Calculations on trigonal In2GaN2As [P3m1] (same cell size and shape as In2AlN2As) with HSE06 yield a theoretical E_gap of 0.00 eV.
With HSEsol, we obtain for BaPbS2 [Pm] a theoretical E_gap of 1.71 eV.
Calculations on monoclinic Si2Se3O [C2] with HSE06 yield a theoretical E_gap of 3.50 eV.
Calculations on sinoite (disilicon dinitride oxide) ((010) in-plane biaxial strain of -3%) with B3PW91 yield a theoretical E_gap of 7.53 eV.
Calculations on trigonal KMgBiBr6 [P312] with HSE06 yield a theoretical E_gap of 4.31 eV.
With HSE06, we obtain for tetragonal LaNiSb2 [P4/nmm] ((110) in-plane biaxial strain of -0.5%) a theoretical E_gap of 0.00 eV.
Calculations on tetragonal LaIr2B2N [I4/mmm] with HSE06 yield a theoretical E_gap of 0.00 eV.
With HSE06, we obtain for orthorhombic Hg2TiSe2S2 [Fmm2] a theoretical E_gap of 1.52 eV.
Calculations on orthorhombic ordered Hf0.5Zr0.25Ti0.25O2 [Cmm2] ((001) in-plane biaxial strain of +2.4%) with HSE06 yield a theoretical E_gap of 4.26 eV.
With PBEsol+DMFT, we obtain for cubic Zr2CrAu [Fm-3m] a theoretical E_gap of 0.00 eV.
Calculations on monoclinic ordered K1.5Rb0.5InSb [Pm] (same cell size and shape as K3RbAg2Sb2) with HSE06 yield a theoretical E_gap of 0.00 eV.
With RS-DDH+SOC, we obtain for BiSBr [P3m1] a theoretical E_gap of 1.71 eV. Experiment gives BiSBr (Pnma) a band gap of 1.95 eV (experimental value quoted from Springer Materials).